r2SCAN gives gallium arsenide (GaAs) a mass per unit volume of 5.28 g/cm3, a signed distance to the hull of all other phases (positive above) of -454 meV atom⁻¹ and a cohesive energy of 3.31 eV per atom. Experimentally, it has a density of 5.32 g/cm³ (zincblende, 300 K) and a cohesive energy of 3.34 eV per atom (with the zero-point energy taken out). HSE06, on the structure from r²SCAN predicts that Li2CdGeO4 (space group Pmn21) has an electronic contribution to the relative permittivity at the HSE06 level of 3.13. r2SCAN gives hafnium copper silicide (Hf₃CuSi₃) (space group C2/m) a formation energy per atom of -0.76 eV per atom. r²SCAN with independent particles and HSE06's gap, at 589 nm gives chalcopyrite CuAlS2 (space group I-42d) (gap: HSE06, wavelength: 589, thickness: 500) a n at 589 nm (for ħω < direct Eg) of 2.465 and a refractive-index anisotropy Δn at 589 nm (when below the direct energy gap) of 0.022. r²SCAN+rVV10 gives barium cadmium fluoride (BaCdF₄) (space group I4₁/amd) a mass per unit volume of 5.66 g/cm3, a signed distance to the hull of all other phases (positive above) of 70 meV atom⁻¹ and a cohesive energy of 4.49 eV per atom. phonons alone in r²SCAN, at 300 K predicts that LaIn₄ intermetallic (space group Cmmm) (spin-orbit: if heavy) has a phonon-limited electrical resistivity at 300 K (r2SCAN, including any spin-orbit correction) of 34.52 μΩ cm and an electron λ_mfp (300 K, r2SCAN, any SOC correction applied) of 6.1 nm. r²SCAN, from the Fermi surface gives PaPt₂Al intermetallic (space group P6₃/mmc) a mean free-carrier plasma frequency ωpl of 3.55 eV. r2SCAN gives AgBS2 (space group I-42d) an atomic volume of 16.1 A^3/atom.